Sn5(PO4)6 [R3] by r2SCAN meta-GGA => shear modulus 49 GPa, Young's modulus 117 GPa
Ni2TiGe [P63/mmc] by r2SCAN meta-GGA => shear modulus 87 GPa, Young's modulus 226 GPa
Bi$_2$Te$_3$ [Fddd] by r2SCAN+rVV10 => shear modulus 17 GPa, Young's modulus 41 GPa [measured: Bi2Te3 (R-3m): shear modulus = 18 GPa (polycrystal, 300 K, resonant ultrasound), Young's modulus = 32 GPa]
CsRb(SH)(SeH) [Pm] by r2SCAN+rVV10 => shear modulus 4 GPa, Young's modulus 11 GPa
Cd(OH)F [Pnma] by r2SCAN+rVV10 => shear modulus 18 GPa, Young's modulus 48 GPa
Ti$_2$TaSi$_2$ [P4/mbm] by r2SCAN meta-GGA => shear modulus 118 GPa, Young's modulus 288 GPa
MgAlSi$_2$Te$_6$ [P312] by r2SCAN meta-GGA => shear modulus 8 GPa, Young's modulus 20 GPa
TiWN$_2$ [P$\bar{6}$m2] by r2SCAN meta-GGA => shear modulus 241 GPa, Young's modulus 584 GPa
CuAlTe$_2$ [Pmc2$_1$] by r2SCAN+rVV10 => shear modulus 26 GPa, Young's modulus 69 GPa
LaYZr$_2$S$_6$ [P2$_1$/m] by r2SCAN meta-GGA => shear modulus 43 GPa, Young's modulus 110 GPa
SrGeN$_2$ [I$\bar{4}$2d] by DFT (PBEsol) => shear modulus 58 GPa, Young's modulus 149 GPa
Zn(OH)2 [P212121] by r2SCAN meta-GGA => shear modulus 17 GPa, Young's modulus 46 GPa
La7Gd9Si8O40 [P1] by r2SCAN meta-GGA => shear modulus 58 GPa, Young's modulus 152 GPa
full-Heusler Fe$_2$TaAl by r2SCAN meta-GGA => shear modulus 164 GPa, Young's modulus 400 GPa
La$_2$NiHfO$_6$ [P2$_1$/c] by r2SCAN+U+rVV10 => shear modulus 74 GPa, Young's modulus 195 GPa
Ti3Pd2Te [I4/mmm] by r2SCAN meta-GGA => shear modulus 25 GPa, Young's modulus 63 GPa